DFT results

crystal  space group  case  functional  remark  result  experimental value
trigonal Pb7Bi2  P-31m  under biaxial strain of -0.8% in the (0001) plane  r2SCAN  doubtful: the k-mesh, or the interpolation on it, may be too coarse  a 6.157 angstrom; length of lattice vector c 8.526 angstrom; mean nearest-neighbor separation 3.483 angstrom; shortest Pb–neighbor distance in the first coordination shell 3.483 angstrom; maximum first-shell Pb–neighbour separation r_max 3.556 angstrom  -
monoclinic VWO5  C2/c  -  v2-sregTM  -  DOS within ~0.4 eV of E_F 0.379 states/eV per atom  -
tetragonal Ca3Ag2Sn  P4/mmm  -  rMS-RPBEl  -  mean atomic volume 27.2 Å³/atom  -
L12 Pt3Ag  -  uniaxial strain ∥ [110]: -1%  PET-OMAD-S (machine-learned potential)  -  mean atomic volume 15.2 Å³/atom  unstrained Pt3Ag (Pm-3m): volume = 14.83 Å³/atom (diffraction)
orthorhombic Mn2Co3Al  Cmmm  uniaxial strain ∥ [001]: +1%  r2SCAN  -  net magnetic moment μ 1.34 μ_B/atom  -
Mn3FeB3C  Pm  +0.8% biaxial strain in the (001) plane  HISS  -  DOS within ~0.2 eV of E_F 0.183 states/eV per atom; spin polarisation in the vicinity of the Fermi level -7.86 %; largest local spin magnetic moment μ_spin 3.148 μ_B  -
trigonal Co2Ga2Se5  P-3m1  at 1.5 GPa  rVV10  -  mean atomic volume 20.8 Å³/atom  -
triclinic C9H5N  P-1  under biaxial strain of +1.5% in the (001) plane  r²SCAN+D3(BJ)  doubtful  direction-averaged hole mass m_h (harmonic mean) 2.692 m_0  -
tetragonal Zr4Co3NiSi4  I-42m  under biaxial strain of +0.5% in the (001) plane  PBEsol  -  out-of-plane strain ε_⊥ for the (001) orientation -0.400 %  -
monoclinic PtZr2Se3Te2S  Cm  -  SevenNet-0 (machine-learned potential)  doubtful: it includes the strain energy of another functional's geometry  formation energy per atom -0.92 eV atom⁻¹  -
trigonal Ge3Cl2Br4  P-3m1  -  LDA  -  mean atomic volume 26.4 Å³/atom  -
orthorhombic Ti5Al  Cmmm  under biaxial strain of -1.6% in the (001) plane  r2SCAN  -  a 4.003 angstrom; unit-cell parameter b 12.07 angstrom; length of lattice vector c 4.128 angstrom; density 4.434 g/cc; mean nearest-neighbor separation 2.829 angstrom; shortest Ti–neighbor distance in the first coordination shell 2.823 angstrom  -
orthorhombic BaScAgTe3  Cmcm  -  PBEsol  doubtful: the gap is so narrow that the bands may be inverted  direction-averaged hole mass m_h (harmonic mean) 0.241 m_0  -
infinite-layer YNiO2  -  -  PBEsol  doubtful  net magnetic moment μ 0.04 μ_B/atom  -
hexagonal close-packed nickel  -  -  r²SCAN+rVV10  -  structural energy difference ΔE relative to the fcc phase 43.60 meV atom⁻¹; Poisson's ratio (Voigt–Reuss–Hill average) 0.310; longitudinal acoustic velocity (polycrystalline average) 5.990 km s⁻¹; isotropic aggregate V_S 3.141 km s⁻¹; Debye temperature (elastic) 478.0 K  Ni (Fm-3m): longitudinal speed of sound = 5480 m/s (polycrystal, unmagnetized), transverse speed of sound = 2929 m/s (293 K, unmagnetised, soft), Debye temperature = 375 K (coarse-grained); Ni (fcc, Fm-3m): Poisson's ratio = 0.3
AgInTe2  I-42d  -0.5% biaxial strain in the (100) plane  HSE06  -  mean atomic volume 34.1 Å³/atom  unstrained AgInTe2 (I-42d): volume = 33.02 Å³/atom (diffraction)
hexagonal W3Se2Te4  P-6m2  (0001) in-plane biaxial strain of +2%, no out-of-plane cell relaxation  GLLB-SC  -  theoretical minimum direct band gap 0.285 eV  -
monoclinic La2V2Si3  C2/m  -  r2SCAN  -  mean distance between the Si site and its first-shell neighbors 2.493 angstrom  -
CaAg2Ge2  I4/mmm  -  PBEsol  -  DOS within ~0.2 eV of E_F 0.292 states/eV per atom  -
monoclinic Sn5Si4C3  Pm  fixed Ge5Si4C3 cell  r2SCAN  doubtful: the result may have an error that comes from the set-up or the analysis  mean distance between the Sn site and its first-shell neighbors 2.241 angstrom  -
trigonal YLuAl2O6  P-3m1  -  HLE16  -  direction-averaged hole mass m_h (harmonic mean) 1.519 m_0  -
Ba3ScO  Pm-3m  -  MACE-MPA-0 (machine-learned potential)  -  formation energy per atom -0.75 eV atom⁻¹  -
NbRhNi2  P4/mmm  -  PET-OMat-S (machine-learned potential)  -  formation energy per atom -0.35 eV atom⁻¹  -
tetrabasic lead sulfate (Pb5SO8)  -  under biaxial strain of +2% in the (001) plane  optB88-vdW  -  theoretical minimum direct band gap 2.482 eV  -